First-principles data

Within B1WC, alpha-stannous sulfide (space group Pnma, orthorhombic) ((010) biaxial strain, ε∥ = -3.6%, ε⊥ = 0) is found to have a calculated smallest direct gap of 1.490 eV. When unstrained SnS (orthorhombic, Pnma) is measured, the smallest direct gap is 1.3 eV. Within B3PW91, GeGaSbSe (space group P3m1, trigonal) is found to have a calculated band gap of 1.06 eV. L12 PdNi3 was studied in WC, where its magnetic moment equals 0.61 μB/atom. In experiments on Ni0.75Pd0.25 (alloy, Fm-3m), the saturation moment per atom is 0.59 μB. Within PBEsol, Ru2CaS4O2 (space group C2, monoclinic) is found to have a lattice constant a of 5.977 Å, a lattice constant b of 10.01 Å, a lattice constant c of 4.892 Å, a density of 4.578 g/cm³, a mean distance to the nearest neighbour of 2.148 Å and a β of the conventional cell of 93.84 °.